ordered Ge₀.₂₅Si₀.₇₅O₂ (C2/m), (001) plane strained biaxially by +0.8% by DFT (PBEsol) → a 8.584 Å, b lattice parameter 5.537 Å, c-axis length 4.237 Å, crystallographic density Dx 4.699 g/cc, mean nearest-neighbour distance 1.794 Å, min. Ge–1NN distance 1.875 Å
CdZnTi₂O₆ (R3), (0001) plane strained biaxially by +0.5% by DFT (PBEsol) → a 5.187 Å, c-axis length 14.15 Å, crystallographic density Dx 5.582 g/cc, mean nearest-neighbour distance 1.931 Å, min. Zn–1NN distance 2.039 Å, maximum first-shell Zn–neighbour separation r_max 2.245 Å
ordered Hf₀.₇₅Zr₀.₂₅O₂ (Amm2) by DFT (PBE) → a 3.607 Å, b lattice parameter 7.213 Å, c-axis length 10.47 Å, crystallographic density Dx 9.197 g/cc, mean nearest-neighbour distance 2.078 Å
antifluorite potassium hexachlorostannate, uniaxial strain ∥ [111]: +2% by r2SCAN meta-GGA → a 10.04 Å, crystallographic density Dx 2.691 g/cc, mean nearest-neighbour distance 2.682 Å, min. Sn–1NN distance 2.443 Å, maximum first-shell Sn–neighbour separation r_max 2.443 Å, avg. transverse strain εT -0.405 % [experiment: unstrained K2SnCl6 (K2PtCl6 type, Fm-3m): a = 9.98 Å; unstrained K2SnCl6 (cubic, Fm-3m): density = 2.71 g/cm³]
Ca2AgSn (Amm2) by DFT (PBEsol) → a 4.844 Å, b lattice parameter 3.752 Å, c-axis length 11.79 Å, crystallographic density Dx 4.757 g/cc, mean nearest-neighbour distance 3.079 Å, min. Sn–1NN distance 2.960 Å
TiCrAlC (P3̄m1), (0001) plane strained biaxially by +2% by DFT (PBE) → a 3.022 Å, c-axis length 12.97 Å, crystallographic density Dx 4.496 g/cc, mean nearest-neighbour distance 2.209 Å, min. Cr–1NN distance 2.008 Å, maximum first-shell Cr–neighbour separation r_max 2.008 Å
Co₂PtNiSi₄ (Pm) by DFT (PBE) → a 5.215 Å, b lattice parameter 3.356 Å, c-axis length 5.841 Å, crystallographic density Dx 7.863 g/cc, mean nearest-neighbour distance 2.302 Å, lattice angle β of the conventional cell 90.57 °
wurtzite gallium arsenide (P6₃mc) by DFT (PBEsol) → a 3.990 Å, c-axis length 6.575 Å, crystallographic density Dx 5.300 g/cc, mean nearest-neighbour distance 2.448 Å [experiment: a = 3.989, c = 6.564 Å (powder); GaAs (F-43m): density = 5.32 g/cm³ (semi-insulating)]